First-principles data

Formula; Space group; Method; Volume per atom [A^3/atom]; lab value
WNb4K2O9; #99; r2SCAN; 13; -
Sn3InCd4Ag7EuTe12S4; #1; r²SCANh; 32; -
ZrYGe2; #31; r²SCAN+rVV10; 20; -
BiSr2; #129; r2SCAN; 39; BiSr2 (I4/mmm): volume 36.98 Å³/atom (diffraction)